DFT results

Fe23O25 [P-1]
functional: r2SCAN+U
volume: 10.3 Å3/atom

Sc2IrGe2 [C2/m]
functional: r2SCAN
volume: 18.1 Å3/atom

BiGeTe3 [P-31m]
functional: r2SCAN+rVV10
volume: 34.0 Å3/atom

MnTi3V2(PO4)6 [R3]
functional: r2SCAN+U
volume: 12.3 Å3/atom

Fe2Al3 [I4/mmm]
functional: r2SCAN
volume: 12.4 Å3/atom

Li3FeIn2O6 [C2/m]
functional: r2SCAN+U
volume: 10.3 Å3/atom

w-BN
functional: r2SCAN
volume: 5.9 Å3/atom
lab value: BN (F-43m): volume 5.91 Å³/atom (diffraction)

Eu2Ni2Ir [Immm]
functional: r2SCAN
volume: 19.1 Å3/atom

Zr3SnO8 [P-43m]
functional: r2SCAN
volume: 11.2 Å3/atom

Mn6SiB2 [Immm]
functional: r2SCAN
volume: 10.5 Å3/atom

EuSnI4 [P2/m]
functional: r2SCAN
volume: 45.0 Å3/atom

Sm2PdO4 [P2_1/c]
functional: r2SCAN
volume: 13.9 Å3/atom